1. KTaO₃ (KTO) (R3̄): GGA-PBEsol volume per atom 15.1 A^3/atom [lab value: KTaO3 (Pm-3m): volume 12.69 Å³/atom (298 K, diffraction)]
2. Cs2SiF2Br2Cl2 (Fmmm): r²SCAN volume per atom 30.0 A^3/atom